First-principles data

At the DFT (PBE) level, ordered Hf0.5Zr0.25Ti0.25O2 (I-4, no. 82) (remark: doubtful: it includes the strain energy of another functional's geometry) shows an energy of formation of -3.36 eV per atom.
According to DFT (PBE), InGa5Al2As8 (Cm) has a mean distance from the As site to its 4 nearest neighbours of 2.513 Å.
At the PET-MAD-S 1.6 (machine-learned potential) level, ordered Rb0.5Cs0.5MgF3 (P4/mmm, no. 123) shows a shear modulus (Hill average) of 44.71 GPa, a Young's modulus (Hill average) of 111.6 GPa, an elastic constant C11 of 121.7 GPa, an elastic constant C12 of 51.76 GPa, an elastic constant C13 of 49.96 GPa and an elastic constant C33 of 118.6 GPa.
In experiments on W0.75Mo0.25S2 (alloy, P63/mmc), the optical gap is 1.9 eV (1 layer, reflectance contrast at room temperature). At the DFT (PBE) level, ordered W0.75Mo0.25S2 (Imm2, no. 44) (+1% (010) biaxial strain) shows a theoretical band gap of 0.81 eV.
According to GW (G0W0@PBE), Li2HfF6 (lithium hexafluorohafnate) (P-31m, no. 162) has a theoretical band gap of 11.85 eV.
According to DFT (PBEsol), ordered Cd0.5Zn0.5 (P-6m2, no. 187) has a theoretical band gap of 0.00 eV.
At the DFT (PBE) level, Zr2CSi (Pmmn, no. 59) (under 1.5 GPa) shows a volume of 16.0 Å³ per atom.
At the DFT (PBEsol) level, Mn5FeSn2 (Amm2) (at 15 GPa) shows a lattice constant a of 4.136 Å, a lattice constant b of 5.232 Å, a lattice constant c of 9.058 Å, a density of 9.623 g/cm³, a mean distance to the nearest neighbour of 2.449 Å and a shortest distance from Sn to its first shell of neighbours of 2.615 Å.
In experiments on unstrained SrAlSiH (P3m1), the optical gap is 0.63 eV (at an unstated temperature, by optical absorption). According to HSE06@PBE, SrAlSiH (P3m1, no. 156) (in the unit cell of SrAlGeH) has a theoretical band gap of 1.15 eV.
At the DFT (PBEsol) level, KYSn2O6 (Fm-3m, no. 225) shows an energy of formation of -1.98 eV per atom.
At the DFT (PBEsol) level, a sheet of ordered InSe0.5S0.5 (both in-plane lattice constants changed by -2%) shows a theoretical band gap of 1.79 eV.
At the PBE+U level, V2NiO3F3 (Pc, no. 7) shows an energy of formation of -2.50 eV per atom.
According to r2SCAN+rVV10, WMoS2Se2 (P3m1) (+2% biaxial strain in the (0001) plane, other dimensions held) (remark: without LO-TO splitting) has a top optical phonon of 434 cm⁻¹.
Measurements on Li2O (antifluorite, Fm-3m) find a highest zone-centre phonon of 520 cm⁻¹ (powder, Raman spectroscopy). According to DFT (PBEsol), Li2O (lithia) (Pn-3m, no. 224) (remark: without LO-TO splitting) has a top optical phonon of 754 cm⁻¹.
At the DFT (PBE) level, Mg3FeB8 (Cmmm, no. 65) ((001)-plane biaxial strain: +1.5%, cell clamped out of plane) shows a net moment of 0.15 μB per atom.
At the HSE06@PBE level, tetragonal lithium indium oxide ((001)-plane biaxial strain: -3.6%, cell clamped out of plane) shows a theoretical smallest direct gap of 4.531 eV.
According to DFT (LDA), ordered Ge0.375Si0.625 (Cm, no. 8) (under 4 GPa) has a theoretical band gap of 0.15 eV.
When NaVO3 (Cc) is measured, the volume is 13.74 Å³/atom (diffraction). According to DFT (PBE), α-sodium trioxovanadate(V) (C2/c, no. 15) has a volume of 14.9 Å³ per atom.
According to GW (G0W0@PBE), Ga4TeSe2S (P3m1) has a theoretical smallest direct gap of 1.174 eV.
According to PW91, Lu2ScTl9 (P-3m1, no. 164) has a theoretical band gap of 0.00 eV.
According to DFT (PBE), Ga2AlPAs2 (Pm, no. 6) (-1% (001) biaxial strain) has a hole mass (harmonic mean over directions) of 0.177 m_e.
According to PET-OMat-S (machine-learned potential), Hf4VN5 (R-3m, no. 166) has an energy of formation of -1.64 eV per atom.
At the SevenNet-0 (machine-learned potential) level, C15 HfZn2 shows a shear modulus (Hill average) of 28.91 GPa, a Young's modulus (Hill average) of 80.04 GPa, an elastic constant C11 of 154.0 GPa, an elastic constant C12 of 96.16 GPa, an elastic constant C44 of 28.89 GPa and a Poisson's ratio (Hill average) of 0.385.
At the DFT (r2SCAN) level, GaSc3O6 (R3, no. 146) (-2% (0001) biaxial strain) shows a mean electron mass of 1.75 electron masses.